Calculated properties

When LaB6 (Pm-3m) is measured, the formation enthalpy is -400.4 kJ/mol, or -0.5928 eV/atom (298 K, solution calorimetry in Pt). Calculations on lanthanum hexaboride (LaB<sub>6</sub>) in #221 with MACE-MPA-0 (machine-learned potential) yield a formation enthalpy of -0.58 eV/atom.

With PBEsol, we obtain for Si<sub>4</sub>TaTi<sub>3</sub> in #47 (uniaxial strain ε = -3% along [100]) an electronic DOS in a window of about ±0.2 eV centered on the Fermi energy of 0.568 states/eV per atom, a total energy per atom referenced to zero strain of 6.660 meV per atom and a uniaxial tensile stress (negative in compression) of -5.078 GPa.

With PBEsol, we obtain for Cu<sub>2</sub>S<sub>3</sub>SeSnZn in #1 a volume of 20.2 Å3/atom.

Calculations on DyNi2Si2 in I4/mmm with PBEsol yield a mass density of 7.697 g/cc, an average nearest-neighbour interatomic distance of 2.427 Å, a unit-cell parameter a of 3.925 Å, a c of 9.410 Å and a mean bond length between the Ni site and its 4 nearest neighbours of 2.278 Å.

With WC, we obtain for Ni<sub>6</sub>PdPt in #123 an electronic DOS in a window of about ±0.2 eV centered on the Fermi energy of 1.564 states/eV per atom, a spin polarisation in the vicinity of the Fermi level of -70.90 % and a maximum site-projected spin moment of 0.732 μB.

Calculations on GeSbScTe<sub>4</sub> in #119 (uniaxial strain ε = +0.75% along [001]) with PBE yield a strain averaged over the two transverse directions of -0.051 %.

With revPBE, we obtain for a two-dimensional (2D) nanosheet of S<sub>2</sub>Se<sub>2</sub>SnTa (remark: doubtful) a work function Φ of 5.14 eV.

With r²SCAN, we obtain for Ga<sub>3</sub>LaRh in #107 a formation enthalpy of -0.78 eV/atom.

Calculations on CoPd<sub>2</sub>RuSi<sub>8</sub> in #99 (biaxially strained by +1.5% in the (001) plane) with PET-OMat-S (machine-learned potential) yield a volume of 15.1 Å3/atom.

As measured, unstrained NdOF (R-3m) has a volume of 14.74 Å³/atom (diffraction). Calculations on rhombohedral neodymium oxyfluoride in #166 (biaxially strained by -3% in the (0001) plane) with CHGNet 0.3.0 (machine-learned potential) yield a volume of 14.8 Å3/atom.

With PET-MAD-S 1.6 (machine-learned potential), we obtain for TiVSiGe in Pm (-1.6% biaxial strain in the (010) plane) a volume of 14.1 Å3/atom.

Experiment gives TiCo (Pm-3m) a Debye temperature of 400 K (from elastic constants, quoted from Siethoff). With PBE, we obtain for TiCo in Pm-3m (remark: not the ground state) a θ<sub>D</sub>^el of 453.6 K.

Calculations on anti-rutile dititanium nitride (+3% [100] uniaxial strain, lateral dimensions fixed) with GFN1-xTB (tight binding) yield a total energy per atom referenced to zero strain of -63.71 meV per atom and a uniaxial tensile stress (negative in compression) of 1.919 GPa.

Calculations on Ge2SiC in Pmm2 (at 12 GPa) with vdW-DF-cx yield an electronic DOS in a window of about ±0.2 eV centered on the Fermi energy of 0.131 states/eV per atom.

Calculations on D019 yttrium trialuminide in #194 (-3.6% biaxial strain in (0001), no Poisson relaxation) with PET-OMAD-S (machine-learned potential) yield a lowest optical-branch frequency at the BZ center (negative for an imaginary mode) of 128.0 1/cm.

Calculations on delafossite CuO<sub>2</sub>Y in #166 (uniaxial strain ε = -0.5% along [0001]) with PBEsol yield a static relative permittivity of 10.9.